## cubic antiperovskite Ca3GeO (space group #221)
MS1 results
volume: 21.6 Å³ per atom
experimental value: volume 21.14 Å³/atom (diffraction)

## InAl2NAsP (space group Pm), 1 + 1 superlattice
DFT-r2SCAN results
volume: 19.4 Å³ per atom

## trigonal MgYCuAsP (space group #156), SL with (m, n) = (2, 2)
DFT-PBEsol results
remark: doubtful: differences from other cells or methods may come from unequal k-meshes, smearings or other settings
elastic constant C44: 43.75 GPa

## tetragonal YSiGe (space group #119), SL with (m, n) = (1, 1)
mBEEF results
density of states within about 0.4 eV of the Fermi level: 0.346 states/eV per atom

## orthorhombic AgF2 (space group #71)
rev-vdW-DF2 results
density of states within about 0.4 eV of the Fermi level: 0.650 states/eV per atom

## tetragonal Sr3CaAg2Sb2 (space group #115)
DFT-PBEsol results
volume: 28.9 Å³ per atom

## Y2RuZnC (space group P4/mmm)
DFT-HSE06 results
remark: doubtful: it includes the strain energy of another functional's geometry
formation energy: -0.52 eV per atom

## MnNbCo4 (space group Pmma), 2 + 2 superlattice
MACE-MPA-0 (machine-learned potential) results
shear modulus (Hill average): 71.83 GPa
Young's modulus (Hill average): 189.8 GPa
Poisson's ratio (Hill average): 0.322
longitudinal speed of sound in a polycrystal: 5.652 km/s
transverse speed of sound in a polycrystal: 2.899 km/s
elastic Debye temperature: 417.4 K